Computed values

MnSrTeO6 [P312] | r2SCAN, with HSE06's ε∞ | highest optical phonon frequency for q → 0 including the nonanalytic term: 729 cm^-1 | static birefringence: 0.829
V3GaC2 [P63/mmc] | r2SCAN | bulk modulus: 216 GPa
CuPt-ordered AlGaAs2 [R3m] | r2SCAN | lattice thermal conductivity along the a axis at room temperature from the Boltzmann transport equation with r2SCAN: 46.25 W m-1 K-1 | b-axis κ_l at room temperature obtained by solving the BTE with the r²SCAN functional: 46.25 W m-1 K-1 | κ_L along c at room temperature (r2SCAN-BTE): 39.22 W m-1 K-1 | phonon MFP at 50% of cumulative κ_L at room temperature from the Boltzmann transport equation with r2SCAN: 189.8 nm | r2SCAN-BTE orientationally averaged lattice thermal conductivity at room temperature in the isotopically pure limit: 44.79 W m-1 K-1 | Γ_4ph/Γ_total of heat-carrying phonons at room temperature (r2SCAN, BTE): 10.1 %; vs experiment: Al0.5Ga0.5As (alloy, F-43m): thermal conductivity 11 W/(m K) (alloy)
Ti4V3 [R-3m], (02-27) surface | r2SCAN | WF: 3.55 eV
Bi2OS2 [P4/nmm] | G0W0 with spin-orbit coupling | theoretical VBM–CBM gap: 0.77 eV; vs experiment: optical gap 0.99 eV (from a Tauc plot that assumes a direct transition, at an unstated temperature, by diffuse reflectance, on a powder)
NiSO4 [Pnma] | r2SCAN+U | bulk modulus: 92 GPa
perovskite NiLuO3 [Pnma], gap: own, wavelength: 365, period: 100, width: 30, height: 150 | Meep, on r2SCAN | wire grid polarizer contrast ratio at 365 nm: 7.8 dB | wire-grid transmission for the passed polarisation at 365 nm: 67 %
SnMg2GeP4 [I-4] | r2SCAN | atomic volume: 23.5 Å3/atom
ScTi5N4 [C2/m] | phonons alone in r2SCAN, at 300 K | electronic mean free path ℓ at room temperature from r²SCAN, with any spin–orbit coupling correction included: 4.8 nm | phonon-limited electrical resistivity at room temperature (r2SCAN, including any spin-orbit correction): 39.90 μΩ·cm
Bi2Au6Ca [P3m1] | r2SCAN | atomic volume: 21.4 Å3/atom
SnCaP [P4/nmm] | r2SCAN+rVV10 | theoretical VBM–CBM gap: 0.00 eV
CdCaSeS [P3m1], (0001) facet | r2SCAN+rVV10 (remark: may be polar) | surface energy: 0.43 J/m^2
Zr2Ge [I4/mcm], (112) facet | r2SCAN | WF: 3.47 eV
Nb4Sr3O12 [Im-3] | r2SCAN | λ⟨ω²⟩ (r2SCAN, with any SOC correction): 510 meV² | Allen–Dynes logarithmic average frequency: 37.3 meV
Li2PbGeO4 [I-42m] | r2SCAN | net magnetic moment μ: 0.00 μB/atom
BiPm6O12 [R-3] | r2SCAN (remark: 4f moments left out) | net magnetic moment μ: 0.05 μB/atom